Calculated properties

crystal, space group, system, functional, calculated bandgap [eV], lab value
1T-Te₂Ti, -, +4.5% [11̄00]/[112̄0] shear strain, r²SCAN+D3(BJ), 0.0, "unstrained Te2Ti (P-3m1): band gap 0 eV (metallic, no gap)"
Cu₃Mg₂Sc₂, "R3̄m, No. 166", -, HSE, 0.0, -
AlHf₄N₄, "I4/m, No. 87", under an applied pressure of 4 GPa, HSEsol+SOC, 0.0, -
H₆Hf₂SnTe₃, "Cm, No. 8", -, HSE, 0.0, -
Ba2AlTaO6, Fm-3m, -, r²SCAN, 4.1, -
MgZn3Se3Te, Amm2, -, GAM, 1.1, -
Ge₂STe₃, "Cm, No. 8", -, HSE06+D3(BJ), 0.3, -
trigonal GeSb₄Te₇, -, "ε_[11̄00] = +1.6%, uniaxial", HSE, 0.5, "GeSb4Te7 (amorphous): optical gap 0.5 eV (film, optical transmission)"
CrO₆SbSr₂, "C2/m, No. 12", -, LDA+U, 2.2, -
macedonite (O₃PbTi), -, "ε_[100] = -2.4%, uniaxial", WC, 1.8, -
AlSb, F-43m, -, DD-RSH-CAM, 1.7, band gap 1.6 eV (300 K)
Sr3BaS4, Pm-3m, -, HSE, 3.2, -
InY₁₀Zn, "I4/mmm, No. 139", -, HISS, 0.0, -
N₂VY, "R3̄m, No. 166", keeping the YTaN₂ lattice, SG4, 0.0, -
RuIn3, P42/mnm, "+2.4% uniaxial strain along [110], other dimensions held", HSE, 0.6, -
Fe₂OsP₈Ru, "C2/m, No. 12", "ε_[001] = +2%, uniaxial", HSE, 1.3, -
Al₂Cu₅Zn, "Cmmm, No. 65", -, GGA-PBEsol, 0.0, -
As₃Ga₂In₃P₂, "C2, No. 5", keeping the In₃Ga₂P₂Sb₃ lattice, r²SCAN, 0.0, -
CaMgSe2, P-4m2, -, DD-RSH-CAM, 4.2, -
Cd2HfSnO6, R3, -, LC-ωPBE, 9.1, -
AsClSe, "P3m1, No. 156", -, HLE16, 1.6, -
GeSe2, I4/mcm, -, HSE, 0.0, "GeSe2 (amorphous, glass): optical gap 2.24 eV (approximate)"
AlGa₃Sb₄, "P4̄3m, No. 215", under an applied pressure of 4 GPa, HSE, 1.2, -
In₆O₁₂Sr₄Te, "I4̄3m, No. 217", -, HSE, 2.1, -
BaCu₂MgP₂, "P3̄m1, No. 164", -, r²SCAN+SOC, 0.0, -
Ga₇NP₆, "I4̄m2, No. 119", -, GGA-PBEsol, 0.8, -
N₄NbRuW₂, "P3m1, No. 156", -, HSE, 0.0, -
AgCNO, "P2₁/m, No. 11", -, DSH, 5.7, -
Ba3S2Se, P-3m1, -, HISS+SOC, 3.1, -
Ga₂Li₂STe₃, "C2, No. 5", -, GGA-PBEsol, 1.8, -
Cd₂O₄Si, "I4/mmm, No. 139", keeping the Sr₂SiO₄ lattice, HSE, 1.6, -
FeNb₂O₉Pb₃, "P3̄m1, No. 164", keeping the Ba₃FeNb₂O₉ lattice, MS0, 0.0, -